Simulation summary

Crystal; Space group; Case; Functional; ΔH_f [eV per atom]; measured
GdCo2NiB2; Cmmm, orthorhombic; -; r2SCAN; -0.40; -
Ir2Pt3Al2P; P-42m, tetragonal; -; r2SCAN; -0.58; -
LaBiPo; P4/nmm; -; r²SCAN+rVV10; -1.25; -
mercury peroxide (HgO2); Pnnm, orthorhombic; -; r2SCAN; 0.04; -
LaBiO4; C2/c, monoclinic; -; r2SCAN; -2.13; -
KBr2Cl; C2/m, monoclinic; -; r²SCAN+rVV10; -1.12; -
K2Sn2BiAs; Pmc21, orthorhombic; -; HSE06; -0.34; -
Hf4Ti2C; R-3m, rhombohedral; -; r2SCAN; -0.31; -
Hf3TiC2Cl4; P3m1, trigonal; -; r²SCAN+rVV10; -1.71; -
NaTiO(PO4); Cc, monoclinic; -; PBEsol; -2.64; -
LaCoBN; P4/nmm, tetragonal; -; r²SCAN+rVV10; -1.01; -
cesium tribromide (CsBr3); Pnma, orthorhombic; without spin polarization; r²SCAN+rVV10; -1.10; CsBr3 (Pnma): formation enthalpy -432.6 kJ/mol (298.15 K, National Bureau of Standards evaluation of measurements)